r²SCAN+rVV10 gives the beryllium mercury manganese selenide BeHgMnSe3 in Imm2 (remark: not the ground state) a max. atomic spin moment m_s of 4.408 μB.

r²SCAN gives the hafnium telluride Hf2Te in I4/mmm a calculated band gap of 0.00 eV.

GGA-PBEsol gives GdOF (gadolinium oxide fluoride) in P4/nmm an atomic volume of 12.0 A^3/atom.

r²SCAN+D3(BJ) predicts that MgTe (magnesium telluride) in R-3m (uniaxially strained by -1% along [11-20]) has a lowest zone-centre optic mode frequency (negative when imaginary) of 63.57 1/cm.

B1WC gives the magnesium cadmium zinc sulfide Mg2CdZnS4 in P3m1 a calculated min. direct gap of 2.987 eV.

PBEsol+U gives the potassium vanadium manganese fluoride K2VMnF6 in Fm-3m a bulk elastic modulus of 69 GPa.

GGA-PBEsol gives CsKH2I4 in I422 (external pressure of 1 GPa) a calculated band gap of 3.66 eV.

r²SCAN gives SrTiF5 in C2/c (at 3 GPa) a maximum first-shell Sr–neighbour separation r_max of 2.532 Å and a volume change of -11.08 %.

r²SCAN predicts that the yttrium gallium scandium nitride YGa4ScN6 in P3m1 (in the YGa4AlN6 lattice) (remark: without LO-TO splitting) has a maximum zone-center phonon frequency (no LO-TO splitting) of 797 1/cm.

HSE gives ordered MgS0.5Se0.5 in I41/amd (external pressure of 2 GPa) a calculated min. direct gap of 3.266 eV.

HISS gives CuAgSn8 intermetallic in C222 an atomic volume of 24.5 A^3/atom.

rev-vdW-DF2 predicts that LiO2Cl in Cmcm (external pressure of 2 GPa) has an atomic volume of 13.0 A^3/atom. Experiment gives LiO2Cl (P42/ncm) at ambient pressure a volume of 14.35 Å³/atom (293 K, diffraction).